First-principles data

1. TbNaSi<sub>2</sub>O<sub>6</sub> (space group #2), (02-1) facet: r²SCAN (remark: perhaps lowered by a distortion) γ<sub>surf</sub> 1.26 J m⁻²
2. CrHf7Zr8O32 (space group I-42m): r²SCAN (remark: the magnetic order is undecided) largest atomic magnetic moment 1.58 Bohr magnetons, magnetization 0.04 T, energy of the lowest non-ferromagnetic order relative to the ferromagnetic state 0.0 meV per magnetic atom
3. Mg2ZnS3 (space group Cc): r²SCAN+rVV10 minimum energy separation to the next conduction band for states near the CBM 1.08 eV, lightest principal electron mass 0.26 m₀, electron effective mass in the heaviest direction 0.27 m₀, absolute CBM offset between spin channels 0.00 eV, vertical energy gap from the conduction band edge to the next band up 1.19 eV, minimum energy spacing between the highest and second-highest valence bands near the band edge 0.00 eV
4. CaYAlO4 (space group Cmcm): DD-r²SCANH with spin-orbit coupling theoretical band gap 6.17 eV
5. eta-Hf3N2 (space group R-3m), (01-15) surface: r²SCAN non-dissociative H<sub>2</sub> adsorption energy with the r2SCAN functional -0.19 eV
6. LuCuO2 (space group R-3m): r²SCAN theoretical smallest direct gap 1.28 eV
7. Hf<sub>7</sub>NbP<sub>16</sub>O<sub>56</sub> (space group #1): r²SCAN (remark: the magnetic order is undecided) net magnetic moment μ 0.01 μB/atom
8. A15 AuZr<sub>3</sub>, (210) facet: r²SCAN γ<sub>surf</sub> 1.91 J m⁻²
9. TcIn<sub>36</sub>Te<sub>18</sub>Se<sub>17</sub> (space group #156): r²SCAN mass density 5.49 g cm⁻³, formation energy with respect to competing phases 65 meV atom⁻¹, atomization energy per atom 2.95 eV atom⁻¹
10. URb<sub>2</sub>S<sub>4</sub> (space group #139), interstitial Na (Na<sub>i</sub>): r²SCAN+rVV10, against HSE06's band edges defect donor level below the conduction band edge 0.06 eV, trap depth of the deepest defect level, relative to the nearest band edge 0.06 eV
11. ZnCd<sub>4</sub>O<sub>5</sub> (space group #87): HSE net magnetic moment μ 0.00 μB/atom
12. KBi2CuS4 (space group Cmc21): r²SCAN+rVV10 modulus of elasticity in shear 23 GPa, E 57 GPa
13. MoTi<sub>5</sub>N<sub>6</sub> (space group #151): r²SCAN average volume per atom 9.6 Å3/atom
14. Ni<sub>3</sub>Nb<sub>3</sub>C (space group #227), (111) facet: r²SCAN r2SCAN-calculated hydrogen adsorption energy ΔE_H -0.96 eV
15. SnSi2O6 (space group C2/c): r²SCAN mass density 4.12 g cm⁻³, formation energy with respect to competing phases 51 meV atom⁻¹, atomization energy per atom 5.85 eV atom⁻¹
16. orthorhombic ZnGeN<sub>2</sub> (space group #33): the study of doping limits (r²SCAN+rVV10, against HSE06's band edges) p-type pinning energy relative to the VBM 1.24 eV, upper limit of the Fermi level under n-type doping, measured down from the CBM 0.00 eV
17. BeZn<sub>2</sub>O<sub>3</sub> (space group #44): r²SCAN+rVV10 modulus of elasticity in shear 64 GPa, E 172 GPa
18. Th3P4-type La<sub>3</sub>Te<sub>4</sub>, neutral vacant La site (VLa), La-rich: r²SCAN+rVV10 defect formation energy 1.74 eV
19. MgCu<sub>2</sub>O<sub>4</sub> (space group #88): r²SCAN net magnetic moment μ 0.00 μB/atom
20. cubic PbTiO3 (space group Pm-3m): r²SCANh theoretical smallest direct gap 2.60 eV, mass density 8.33 g cm⁻³, formation energy with respect to competing phases 32 meV atom⁻¹; vs experiment: PbTiO3 (P4mm): density = 7.9 g/cm³ (single crystal)
21. Hf<sub>2</sub>AsP (space group #194), (10-10) facet: r²SCAN (remark: on (10−10), N next to Hf, H to As and Hf) r2SCAN E<sub>act</sub> for NH<sub>3</sub>_ads dissociation 1.11 eV, r²SCAN transition state energy for dissociative chemisorption of NH<sub>3</sub> -0.201 eV
22. YHTe (space group P-6m2): r²SCAN bulk elastic modulus 73 GPa
23. CdGaON (space group Pca21), Cs on Cd's site: the study of a defect (r²SCAN, along one configuration coordinate) full width at half-maximum (FWHM) of the defect-related PL band at 300 K 0.43 eV, Huang-Rhys factor of the defect 11.4
24. Rh<sub>5</sub>Y (space group #191), (20-21) facet: r²SCAN E<sub>vac</sub> − E<sub>F</sub> 4.26 eV
25. In<sub>2</sub>GeTe (space group #122): HSE hole Fermi surface complexity factor (HSE06) 0.7, HSE06 hole effective mass along the lightest direction 0.37 m₀, largest eigenvalue of the HSE06 hole effective mass tensor 0.43 m₀, minimum vertical separation between the two highest valence bands near the VBM (HSE06) 0.07 eV, assured HSE06 complexity factor for holes 0.7, assured m*<sub>DOS</sub>,h (HSE06) 0.29 m₀
26. cubic V<sub>3</sub>Si: r²SCAN+rVV10 elongation ratio of the Wulff shape 1, flatness of the equilibrium crystal shape 1, dominant facet family's share of the equilibrium crystal shape (ECS) area 51 %, mean surface energy of the equilibrium morphology 2.80 J m⁻², formation energy of a 5-nanometer particle -0.248 eV atom⁻¹, sphericity of the Wulff shape 0.98
27. K<sub>2</sub>TeS<sub>3</sub> (space group #14): r²SCAN mass density 2.59 g cm⁻³, formation energy with respect to competing phases -74 meV atom⁻¹, atomization energy per atom 3.02 eV atom⁻¹
28. FeBaF<sub>4</sub> (space group #36): r²SCAN+U average volume per atom 15.2 Å3/atom; vs experiment: volume = 15.33 Å³/atom (diffraction)
29. Ir<sub>2</sub>BaO<sub>6</sub> (space group #162): HSE net magnetic moment μ 0.00 μB/atom
30. Hg<sub>8</sub>Mg<sub>7</sub>PbO<sub>16</sub> (space group #12): r²SCANh electronic dielectric constant 4.84, wavenumber of the lowest optical phonon at the Γ point 31 cm^-1, top of the phonon spectrum at Γ with the LO–TO correction applied 743 cm^-1
31. Ru<sub>3</sub>SrO<sub>9</sub> (space group #191): r²SCAN modulus of elasticity in shear 89 GPa, E 229 GPa
32. TiScN<sub>2</sub> (space group #141), (100) facet: r²SCAN γ<sub>surf</sub> 1.40 J m⁻²